1. hexagonal lanthanum indate [P63/mmc], -3% uniaxial strain along [11-20]: r2SCAN meta-GGA calculated band gap 2.70 eV
2. YAgZrS4 [Imma]: PET-OMAD-S+D3(BJ) (machine-learned potential) lowest optical phonon at the zone centre (negative if imaginary) 40.40 cm⁻¹, mean lattice thermal conductivity at 300 K 1.634 W/(m K), mean lattice thermal conductivity at 300 K with a single isotope of each element 1.639 W/(m K)
3. MgFeNi2C [P4/mmm], -1% uniaxial strain along [100]: DFT-LDA density of states within about 0.2 eV of the Fermi level 0.606 states/eV per atom, largest spin moment on one atom 0.000 μB
4. tetragonal ordered Mg0.5Zn0.5Sr [P4/mmm]: r2SCAN meta-GGA volume 32.9 Å³/atom
5. CaLi2Zn2 [I4/mmm]: GGA-PBEsol density of states within about 0.2 eV of the Fermi level 0.500 states/eV per atom
6. TiCu2 [P6/mmm]: EAM (force field) lowest optical phonon at the zone centre (negative if imaginary) -53.70 cm⁻¹
7. trigonal ordered Ga0.5Al0.5Se0.5S0.5 [P3m1], -3% biaxial strain in the (0001) plane: evGW0@r²SCAN calculated band gap 2.38 eV
8. trigonal Pt2ZnGa2 [P-3m1]: r²SCAN+D3(BJ)-ATM+SOC density of states within about 0.2 eV of the Fermi level 0.276 states/eV per atom
9. monoclinic La2AuZnAg2 [Cm]: r2SCAN meta-GGA formation energy -0.50 eV/atom
10. rhombohedral NiSnF6 [R-3], -3% uniaxial strain along [0001]: GGA-PBEsol lowest optical phonon at the zone centre (negative if imaginary) 122.4 cm⁻¹
11. trigonal ordered Mg0.25Zn0.75Te [P3m1]: revM11 calculated band gap 6.48 eV [expt.: Mg0.25Zn0.75Te (alloy, F-43m): band gap 2.4 eV (UV-vis-NIR transmittance)]
12. MgAl2GeN4 [I-42m]: TPSS (remark: doubtful) hole mass (harmonic mean over directions) 0.693 m_e
13. hexagonal Zr2Ga [P63/mmc]: GAM volume 20.3 Å³/atom [expt.: Zr2Ga (I4/mcm): volume 20.39 Å³/atom (diffraction)]
14. monoclinic ordered Ga0.6Al0.4Sb [C2]: HSE06 hybrid DFT calculated band gap 1.31 eV [expt.: Ga0.6Al0.4Sb (alloy, F-43m): band gap 1.16 eV (300 K, cast ingot, p-type 8.6e17 to 2.8e18 cm-3, optical)]
15. InVSe2 [P-6m2]: HSE06 hybrid DFT elastic constant C13 11.87 GPa, elastic constant C33 92.13 GPa, elastic constant C44 12.73 GPa, Poisson's ratio (Hill average) 0.271, longitudinal speed of sound in a polycrystal 3.744 km/s, transverse speed of sound in a polycrystal 2.098 km/s
16. tetragonal ordered In0.5Ga0.25Al0.25As [I-4]: HSE06 hybrid DFT lattice constant a 5.899 Å, lattice constant c 11.73 Å, density 5.093 g/cm³, mean distance to the nearest neighbour 2.509 Å, mean distance from As to its 4 nearest neighbours 2.552 Å
17. tetragonal PdNiGaAl [P4mm]: GGA-PBEsol volume 13.0 Å³/atom
18. Nb2Si [I4/mcm], on the lattice of Zr2Si: GGA-PBEsol density of states within about 0.2 eV of the Fermi level 0.748 states/eV per atom
19. rhombohedral ordered ZnSe0.8Te0.2 [R3m]: HSE06 hybrid DFT lattice constant a 4.096 Å, lattice constant c 50.16 Å, density 5.266 g/cm³, mean distance to the nearest neighbour 2.482 Å
20. rhombohedral bismuth, -1.5% uniaxial strain along [1-100]: PET-OMat-S (machine-learned potential) lowest optical phonon at the zone centre (negative if imaginary) 76.75 cm⁻¹
21. tetragonal LaRu2SiAs [I4mm], at 2 GPa: GGA-PBEsol density of states within about 0.2 eV of the Fermi level 0.446 states/eV per atom
22. rhombohedral Ta2Mo3Ni [R-3m]: r2SCAN meta-GGA calculated band gap 0.00 eV
23. rhombohedral ordered Sc0.5In0.25Al0.25N [R3m]: MACE-MPA-0 (machine-learned potential) elastic constant C44 100.2 GPa, Poisson's ratio (Hill average) 0.255, longitudinal speed of sound in a polycrystal 8.077 km/s, transverse speed of sound in a polycrystal 4.630 km/s, elastic Debye temperature 685.2 K
24. ScZrRuPt [F-43m], -1% biaxial strain in the (001) plane: GGA-PBEsol volume 17.1 Å³/atom